DFT results

BiInPt2Ti2 (Fdd2, orthorhombic), substitutional Ag on the Pt site (Ag_Pt), 1 out of 8 by DFT (LDA) (remark: doubtful: the moment doesn't fit the electron count, so bands are partly filled on this k-mesh) → calculated largest E_g near the Fermi energy 0.574 eV, calculated energy gap between occupied and unoccupied states 0.000 eV
2H-CuO2Y (P63/mmc, hexagonal), substitutional Re on the Y site (Re_Y), 1 out of 8 by TASK → calculated largest E_g near the Fermi energy 0.961 eV, calculated energy gap between occupied and unoccupied states 0.891 eV; vs observed: undoped CuO2Y (phase not stated): optical gap = 3.5 eV
CFKMnO3 (P-6c2, hexagonal), substitutional Cr on the Mn site (Cr_Mn), 1 out of 6 by DFT (r2SCAN) (remark: not the ground state) → calculated largest E_g near the Fermi energy 1.907 eV, calculated energy gap between occupied and unoccupied states 1.907 eV
BiKLi6O6 (R-3m, rhombohedral), substitutional Sb on the Bi site (Sb_Bi), 1 out of 4 by AM05 → calculated largest E_g near the Fermi energy 1.816 eV, calculated energy gap between occupied and unoccupied states 1.816 eV
In2GaP3 (Pmm2), Ge substituting for P (site 4 of 4), 1 in 12 by DFT (r2SCAN) (remark: doubtful) → calculated largest E_g near the Fermi energy 0.562 eV
CoF3Na (Cmcm, orthorhombic), substitutional Cl on the F site (Cl_F) (site 1 of 2), 1 out of 18 by hybrid DFT (HSE06) (remark: doubtful) → calculated largest E_g near the Fermi energy 4.597 eV, calculated energy gap between occupied and unoccupied states 4.597 eV
Al5CdGa5O16 (Cm, monoclinic), substitutional Zn on the Ga site (Zn_Ga) (site 3 of 4), 1 out of 5 by HISS → calculated largest E_g near the Fermi energy 4.271 eV, calculated energy gap between occupied and unoccupied states 0.339 eV, net magnetic moment of the simulation cell (spin only) 1 Bohr magnetons, highest spin magnetic moment among all atomic sites 0.405 Bohr magnetons
ZnAs2 (P21/c), Li substituting for Zn (site 1 of 2), 1 in 8 by DFT (r2SCAN) → calculated largest E_g near the Fermi energy 0.406 eV, calculated energy gap between occupied and unoccupied states 0.000 eV; vs observed: undoped ZnAs2 (monoclinic, P21/c): band gap = 1.05 eV (exciton optical spectroscopy)
AgF6Rb2Sc (R-3, rhombohedral), substitutional Mn on the Sc site (Mn_Sc), 1 out of 4 by hybrid DFT (HSE06) (remark: doubtful) → calculated largest E_g near the Fermi energy 2.914 eV
Cd2Hg3S8Zn3 (P-4, tetragonal), substitutional Mg on the Zn site (Mg_Zn) (site 1 of 2), 1 out of 6 by hybrid DFT (HSE06) → calculated largest E_g near the Fermi energy 1.812 eV, calculated energy gap between occupied and unoccupied states 1.812 eV
Cd7HgS7Se (Cm, monoclinic) by r2SCAN-L → calculated largest E_g near the Fermi energy 1.075 eV, calculated energy gap between occupied and unoccupied states 1.075 eV
KRbS (Pnma, orthorhombic), substitutional Ca on the Rb site (Ca_Rb), 1 out of 8 by HISS → calculated largest E_g near the Fermi energy 2.670 eV, calculated energy gap between occupied and unoccupied states 0.341 eV, net magnetic moment of the simulation cell (spin only) 1 Bohr magnetons, highest spin magnetic moment among all atomic sites 0.110 Bohr magnetons
Mg3Se7Zn4 (R3m, rhombohedral) by hybrid DFT (HSE06) → calculated largest E_g near the Fermi energy 2.656 eV, calculated energy gap between occupied and unoccupied states 2.656 eV
Se5TeZn6 (Cm, monoclinic), neutral Te-on-Se antisite defect (Te_Se) (site 4 of 5), 36-atom supercell by DFT (LDA) → calculated largest E_g near the Fermi energy 0.868 eV, calculated energy gap between occupied and unoccupied states 0.868 eV
pseudobrookite MgO5Ti2, substitutional Pt on the Ti site (Pt_Ti), 1 out of 12 by DD-RSH-CAM → calculated largest E_g near the Fermi energy 5.311 eV, calculated energy gap between occupied and unoccupied states 5.311 eV; vs observed: undoped MgO5Ti2 (pseudobrookite, Cmcm): band gap = 3.4 eV
NbO5V (Pnma, orthorhombic), substitutional Hf on the vanadium site (Hf_V), 1 out of 4 by DD-RSH-CAM (remark: doubtful: a hybrid seldom loses a moment, so this one has probably kept a false state from its start) → calculated largest E_g near the Fermi energy 2.668 eV, calculated energy gap between occupied and unoccupied states 0.000 eV, net magnetic moment of the simulation cell (spin only) 0.000 Bohr magnetons, highest spin magnetic moment among all atomic sites 0.325 Bohr magnetons
ClNaO2 (C2/c, monoclinic), substitutional Se on the Cl site (Se_Cl), 1 out of 6 by hybrid DFT (HSE06) → calculated largest E_g near the Fermi energy 2.385 eV, calculated energy gap between occupied and unoccupied states 2.385 eV, net magnetic moment of the simulation cell (spin only) 1 Bohr magnetons, highest spin magnetic moment among all atomic sites 0.166 Bohr magnetons
TaN (I41md) by DD-RSH-CAM → calculated largest E_g near the Fermi energy 0.902 eV, calculated energy gap between occupied and unoccupied states 0.902 eV; vs observed: TaN (ε, hexagonal, P-62m): band gap = 0 eV (a metal, no gap)
Mg2Zn2S3Te (Cm), Al substituting for Mg (next to 2 S and 2 Te), 25% Al by hybrid DFT (HSE06) → calculated largest E_g near the Fermi energy 2.452 eV, calculated energy gap between occupied and unoccupied states 0.000 eV
As3In8P5 (P3m1, trigonal) by PBEsol0 → calculated largest E_g near the Fermi energy 1.508 eV, calculated energy gap between occupied and unoccupied states 1.508 eV
Al4As3Sb (Cm, monoclinic) by r2SCAN+SOC → calculated largest E_g near the Fermi energy 1.402 eV, calculated energy gap between occupied and unoccupied states 1.402 eV
CuGaHg2Te4 (I-4, tetragonal), neutral interstitial Cu (Cu_i), 32-atom supercell by hybrid DFT (HSE06) → calculated largest E_g near the Fermi energy 0.459 eV, calculated energy gap between occupied and unoccupied states 0.000 eV
GeMg2N4Sn (Pmn21, orthorhombic), substitutional Cu on the Mg site (Cu_Mg), 1 out of 8 by DD-RSH-CAM (remark: doubtful) → calculated largest E_g near the Fermi energy 3.216 eV
Fr2BeSe2 (Ibam) by hybrid DFT (HSE06) → calculated largest E_g near the Fermi energy 2.756 eV, calculated energy gap between occupied and unoccupied states 2.756 eV